{"compound": "Cu1 F6 K2 W1", "space_group": "Fm-3m, No. 225", "method": "CHGNet 0.3.0 (machine-learned potential)", "remark": "without LO-TO splitting", "highest-frequency Γ mode without LO–TO splitting [cm⁻¹]": 513}
{"compound": "Ca1 O6 Sn1 Ti2", "space_group": "P4/mmm, No. 123", "method": "MACE-MPA-0 (machine-learned potential)", "remark": "without LO-TO splitting", "highest-frequency Γ mode without LO–TO splitting [cm⁻¹]": 738}
{"compound": "B1 zirconium nitride", "method": "PBE", "remark": "without LO-TO splitting", "highest-frequency Γ mode without LO–TO splitting [cm⁻¹]": 478}
{"compound": "Al1 Ir1 Ru1 Ti1", "space_group": "P4mm, No. 99", "system": "uniaxially strained by +1% along [110]", "method": "PET-OMat-S (machine-learned potential)", "remark": "without LO-TO splitting", "highest-frequency Γ mode without LO–TO splitting [cm⁻¹]": 396}
{"compound": "CuAu-ordered Ga2PAs", "space_group": "P-4m2, No. 115", "system": "-0.5% (001) biaxial strain", "method": "PBE", "remark": "without LO-TO splitting", "highest-frequency Γ mode without LO–TO splitting [cm⁻¹]": 334}
{"compound": "Ba2 O6 Sb1 Sc1", "space_group": "P4/mmm, No. 123", "method": "SevenNet-l3i5 (machine-learned potential)", "remark": "without LO-TO splitting", "highest-frequency Γ mode without LO–TO splitting [cm⁻¹]": 641}
{"compound": "marcasite-type osmium diantimonide", "method": "PBE", "remark": "without LO-TO splitting", "highest-frequency Γ mode without LO–TO splitting [cm⁻¹]": 225}
{"compound": "S3 Sb1 Tl3", "space_group": "R3m, No. 160", "method": "PBE", "remark": "without LO-TO splitting", "highest-frequency Γ mode without LO–TO splitting [cm⁻¹]": 309, "measured": "highest zone-centre phonon 326 cm⁻¹ (powder, 77 K, infrared absorption)"}